HSE06 with spin-orbit coupling where it matters, over all directions run on Ba₂Ge₃SiO₁₀ in P2₁, carriers: electrons finished: electron effective mass m* = 0.49 mₑ
r²SCAN run on actinium germanide (AcGe₃) in R3̄m finished: bulk elastic modulus = 64 GPa
r2SCAN+rVV10 run on yttrium gallium telluride (Y₅GaTe₄) in C2/c finished: mass density = 5.96 g/cc, energy above the convex hull of competing phases = 15 meV atom⁻¹, cohesion energy = 4.93 eV per atom, electronic DOS g(E_F) = 0.38 per eV per atom
r2SCAN+rVV10 run on lithium lutetium palladium telluride (Li₃Lu₃Pd₄Te₁₄) in P3m1 finished: magnetic moment = 0.00 μ_B/atom
r²SCAN run on PtInSn in P4/mbm finished: magnetic moment = 0.00 μ_B/atom
DFT-LDA run on intermetallic Ta₄Ir₅Ga in C2/m finished: bulk elastic modulus = 301 GPa
r2SCAN+rVV10, harmonic run on Cs4Te3Se in P2/m finished: r2SCAN frequency of the lowest optical mode at Γ (negative values denote imaginary frequencies) = 26 cm⁻¹, highest optical phonon frequency at the Gamma point calculated with r2SCAN without LO/TO splitting = 249 cm⁻¹, DFT (r2SCAN) frequency of the lowest-lying period-doubling lattice mode (imaginary taken as negative) = 18 cm⁻¹, largest-magnitude imaginary frequency in the r2SCAN phonon spectrum (shown as negative, 0 if none) = 0 cm⁻¹, ω_max (r2SCAN) = 249 cm⁻¹, phonon DOS centroid (r2SCAN) = 72 cm⁻¹
HSE06+D3 run on WMoSe4 in Pmma, neutral Se vacancy finished: net magnetic moment of the vacancy supercell relative to the pristine supercell = 0.00 μ_B
r2SCAN+rVV10 run on magnesium cadmium zinc telluride (MgCdZn₂Te₄) in I4̄ finished: shear modulus μ = 18 GPa, Young's modulus E = 48 GPa
r²SCAN run on intermetallic MnPtAl in P6₃/mmc finished: formation energy per atom = -0.83 eV per atom
r2SCANh run on Fe₆AlMoP₈Se₈ in P1 finished: volume = 15.9 Å³/atom
r²SCAN run on magnesium nitride in C2/m finished: volume = 12.4 Å³/atom
r²SCAN run on intermetallic CoNiPt₂ in P4/mmm finished: largest local moment = 2.22 μ_B, J_s = 0.83 T, modulus of the electron spin polarization P(E_F) = 59 %, magnetic energy difference ΔE = E_other − E_FM (lowest-energy other order) = 44 meV per magnetic atom
r²SCAN run on intermetallic VFe₂Co₃Pd₆ in P4/mmm finished: shear modulus μ = 79 GPa, Young's modulus E = 207 GPa
an optimally tuned hybrid with spin-orbit coupling run on BaLaRhTiO₆ in P2₁/m finished: calculated band gap = 2.61 eV
r2SCAN+U run on bismuth copper oxide (BiCuO₂) in P2₁/m finished: calculated smallest valence-to-conduction band separation at the same k-point = 1.71 eV
r²SCAN run on Pd₃AsP₃Se₂ in Pbcn finished: mass density = 6.32 g/cc, energy above the convex hull of competing phases = 84 meV atom⁻¹, cohesion energy = 3.73 eV per atom, electronic DOS g(E_F) = 0.28 per eV per atom
the study of a defect in HSE06 (with r2SCAN's lattice and size correction) run on sodium yttrium fluoride (Na₂YF₅) in Cmcm, Ca_Na finished: HSE06 dopant donor ionization energy E_C − E_D = 0.61 eV, HSE06 depth of the defect's deepest level from the nearer band edge = 0.61 eV
r²SCAN run on D8m pentavanadium trisilicide finished: formation energy per atom = -0.62 eV per atom; vs experiment: formation enthalpy = -115 kcal/mol (tetragonal, 298 K)
r²SCAN run on MgIn2N2 in R-3m finished: elongation of the equilibrium morphology = 1.38, ECS flatness = 1, Wulff area fraction of the main facet family = 97 %, weighted surface energy of the Wulff shape = 0.92 J/m^2, formation energy ΔE_f for a 5 nm crystallite = -0.228 eV per atom, equilibrium morphology sphericity = 0.80
HSE run on BaAu₂SiSe₄ in I222 finished: calculated smallest valence-to-conduction band separation at the same k-point = 1.55 eV
r²SCAN run on KB₄C₂N₃ in Cmcm, V_N[0], N-rich finished: E_f = 6.92 eV
HSE run on SbAsO₄ in P2₁/c finished: volume = 14.4 Å³/atom; vs experiment: SbAsO4 (P21/m): volume = 14.65 Å³/atom (diffraction)
r2SCAN+rVV10 run on RbBa₆SrBi₃Te₃ in R3 finished: formation energy per atom = -1.51 eV per atom